Na₂MnC₂O₆ (space group P2₁/c) by PBE+U -> average volume per atom 13 A^3/atom
ordered ZnS₀.₅Se₀.₂₅Te₀.₂₅ (space group P3m1), P3m1 ordering, 20% unlike pairs by PET-MAD-S 1.6+D3(BJ) (machine-learned potential) -> average volume per atom 22 A^3/atom
Rb₂SrPbBr₆ (space group P2₁/c), -3.6% uniaxial deformation along [100] by PET-OMat-S (machine-learned potential) -> average volume per atom 39 A^3/atom
Mn₄CrGaO₇ (space group P6₃/mmc) by PBE+U -> average volume per atom 13 A^3/atom
SnReS₂Se₂ (space group P3m1) by PBE+D3(BJ) -> average volume per atom 21 A^3/atom
ordered ThSbSe₀.₅S₀.₅ (space group P2₁/m), pressurized to 3 GPa by DFT (r2SCAN) -> average volume per atom 25 A^3/atom
AlGaCO (space group R3m), at 20 GPa by MACE-MPA-0 (machine-learned potential) -> average volume per atom 11 A^3/atom
ordered Cd₀.₂Zn₀.₈S (space group I4̄m2) by PET-MAD-S 1.6 (machine-learned potential) -> average volume per atom 21 A^3/atom
In₄Sb₃I₃ (space group P2/m), -2.25% biaxial strain parallel to (001) by DFT-PBEsol -> average volume per atom 32 A^3/atom
orthorhombic tridymite (silica) (space group C222₁), -2% biaxial strain parallel to (001) by DFT-PBE -> average volume per atom 15 A^3/atom [experimental value: unstrained SiO2 (C2221): volume = 15.08 Å³/atom (diffraction)]
Ga₄ScAlN₆ (space group Cm), -3.6% uniaxial deformation along [001] by DFT-PBE -> average volume per atom 12 A^3/atom
Ag4BN2Cl (space group P4/mmm) by PET-OMAD-S (machine-learned potential) -> average volume per atom 15 A^3/atom